Computed values

Ba2AsI [R-3m] by DD-RSH-CAM with spin-orbit coupling -> calculated energy gap 2.2 eV
monoclinic IrOsYB2 [C2/c, no. 15] by DFT (r2SCAN) -> calculated energy gap 0.0 eV
hexagonal NbNaS2 [P-6m2, no. 187] by HSEsol -> calculated energy gap 1.0 eV
tetragonal Ba5O2S3 [I4/mmm, no. 139] by r2SCAN+rVV10 -> calculated energy gap 0.5 eV
hexagonal BaNaAs [P-62m, no. 189] by hybrid DFT (HSE06) -> calculated energy gap 1.4 eV
monoclinic CdCaSb2 [P21/m, no. 11] by hybrid DFT (HSE06) -> calculated energy gap 0.0 eV
Gd2Mg3Tl3 [Fmmm] by DFT (LDA) -> calculated energy gap 0.0 eV
cubic MoCaRa2O6 [Fm-3m, no. 225] by hybrid DFT (HSE06) -> calculated energy gap 3.6 eV
triclinic WOF4 (tungsten oxytetrafluoride) [P-1, no. 2] by r2SCAN+D4 -> calculated energy gap 4.2 eV
Ag3NiF6 [P21/c] by r2SCAN+U -> calculated energy gap 0.2 eV
cubic Ba2KIO6 [Fm-3m, no. 225] by DFT (r2SCAN) -> calculated energy gap 3.9 eV
orthorhombic CoF3 (cobalt trifluoride) [Ibam, no. 72] by hybrid DFT (HSE06) -> calculated energy gap 4.1 eV
tetragonal Be2BaN2 [I4/mcm, no. 140] by an optimally tuned hybrid with spin-orbit coupling -> calculated energy gap 2.7 eV
NaCaAs [F-43m] by an optimally tuned hybrid with spin-orbit coupling -> calculated energy gap 2.9 eV
KNa2Zn3Sb3 [P-62m] by HSEsol -> calculated energy gap 0.9 eV
monoclinic RuInSr2O6 [P21/c, no. 14] by hybrid DFT (HSE06) -> calculated energy gap 2.6 eV
cubic FeVO4 (iron vanadate) [F-43m, no. 216] by r2SCAN+U -> calculated energy gap 2.9 eV; vs experiment: FeVO4 (phase I, P-1): band gap 2.1 eV
tetragonal Be12Ni2C3 [I4/mmm, no. 139], treated as non-magnetic by DFT (r2SCAN) -> calculated energy gap 0.0 eV
cubic SnPd2Li [Fm-3m, no. 225] by DFT-PBE -> calculated energy gap 0.0 eV
monoclinic HfMoO7Te [P21/m, no. 11] by r2SCAN+D4 -> calculated energy gap 4.2 eV
rhombohedral SnLiF3 [R3m, no. 160] by DD-r2SCANH with spin-orbit coupling -> calculated energy gap 6.4 eV
BiCdSe2Cl [Pnma] by hybrid DFT (HSE06) -> calculated energy gap 2.3 eV
orthorhombic Hf2SrBaO6 [Pmma, no. 51] by G0W0 with spin-orbit coupling -> calculated energy gap 5.9 eV
NaCl-type strontium telluride, start: r²SCAN by GW (G0W0 from r2SCAN) -> calculated energy gap 3.4 eV; vs experiment: smallest direct gap 3.6 eV (optical spectroscopy)
monoclinic Co2Sr3O5 [C2/m, no. 12] by r2SCAN+U -> calculated energy gap 2.4 eV
monoclinic FeKTe2 [C2/c, no. 15] by hybrid DFT (HSE06) -> calculated energy gap 1.4 eV
orthorhombic RhMn3 [Pmma, no. 51] by DFT (r2SCAN) -> calculated energy gap 0.0 eV
ScTiFe4Si4 [Pmc21] by DFT (r2SCAN) -> calculated energy gap 0.0 eV
AgCoS2 [R-3m] by hybrid DFT (HSE06) -> calculated energy gap 1.2 eV
orthorhombic Pb3O4 (red lead) [Pnnm, no. 58] by r2SCAN+rVV10 -> calculated energy gap 1.8 eV; vs experiment: Pb3O4 (red lead, P42/mbc): band gap 2.25 eV
rhombohedral ScAgS2 [R3m, no. 160] by DD-r2SCANH with spin-orbit coupling -> calculated energy gap 2.4 eV
hexagonal GaBeHf [P63/mmc, no. 194] by DFT (r2SCAN) -> calculated energy gap 0.0 eV